DFT results

formula; space group; system; method; remark; result; experiment
CuPt-ordered Ga2PAs; R3m; on the lattice of Al2PAs; PET-MAD-S 1.6 (machine-learned potential); -; "elastic tensor component C44 38.90 GPa; Voigt-Reuss-Hill Poisson ratio ν_VRH 0.229; longitudinal sound speed in the polycrystalline material 5.176 km/s; v_t (polycrystal) 3.068 km/s; Debye temperature from elastic wave velocities 362.8 K"; -
cubic scandium monophosphide (ScP); Fm-3m, cubic; at 16 GPa; DFT-PBEsol; -; V/N 16.0 Å3/atom; ScP (Fm-3m) at ambient pressure: volume = 18.74 Å³/atom (diffraction)
trigonal Hg3S2Se; P3m1, trigonal; at 4 GPa; PET-OMAD-S (machine-learned potential); without LO-TO splitting; maximum zone-center phonon frequency (no LO-TO splitting) 295 cm^-1; -
rhombohedral MnCrO3; R-3, rhombohedral; -; MACE-MPA-0 (machine-learned potential); without LO-TO splitting; maximum zone-center phonon frequency (no LO-TO splitting) 477 cm^-1; -
trigonal ordered In0.5Al0.25Ga0.25N; P3m1, trigonal; under uniaxial strain of -0.8% in the [11-20] direction; SevenNet-l3i5 (machine-learned potential); -; "energy relative to the unstrained structure 0.497 meV/atom; uniaxial tensile stress (negative in compression) -1.466 GPa"; -
monoclinic CoIrGeSi; P2_1, monoclinic; under uniaxial strain of -0.75% in the [100] direction; DFT-PBE; doubtful; density of states within about 0.2 eV of the Fermi energy 0.261 states/eV per atom; -
monoclinic Ge4ScBi3Te10; Pm, monoclinic; -; DFT (r2SCAN); -; m_e* 0.17 mₑ; -
trigonal Ca3O2Se; P-3m1, trigonal; -; DFT-PBEsol; -; lowest optical phonon frequency at Γ (imaginary shown as negative) 117.4 cm^-1; -
tetragonal ZnGeSi2P4; I-4, tetragonal; -; PET-OMat-S (machine-learned potential); without LO-TO splitting; maximum zone-center phonon frequency (no LO-TO splitting) 457 cm^-1; -
trigonal elemental selenium (Se); P3_221, trigonal; at 4.5 GPa; DFT-PBEsol; -; Debye temperature from elastic wave velocities 291.1 K; Se (hexagonal, P3121) at ambient pressure: Debye temperature = 150 K (determined at low temperature)
Ga4PAsSb2; Pm; -2.4% uniaxial strain along [100]; SevenNet-l3i5 (machine-learned potential); -; "energy relative to the unstrained structure 2.352 meV/atom; uniaxial tensile stress (negative in compression) -1.205 GPa"; -
rhombohedral ordered Sc0.5In0.5N; R3m, rhombohedral; -; DFT-PBE; -; bulk modulus B 131 GPa; -